LuPO4 (lutetium(III) phosphate) in P6422, hexagonal by PBE -> formation energy per atom -2.92 eV atom⁻¹ [expt.: LuPO4 (I41/amd): formation enthalpy -1956 kJ/mol (powder, 298.15 K, oxide-melt solution calorimetry)]
beta-MnO2 in P42/mnm by r2SCANh -> formation energy per atom -1.91 eV atom⁻¹ [expt.: formation enthalpy -520.9 kJ/mol, or -1.8 eV/atom (pyrolusite, 298 K)]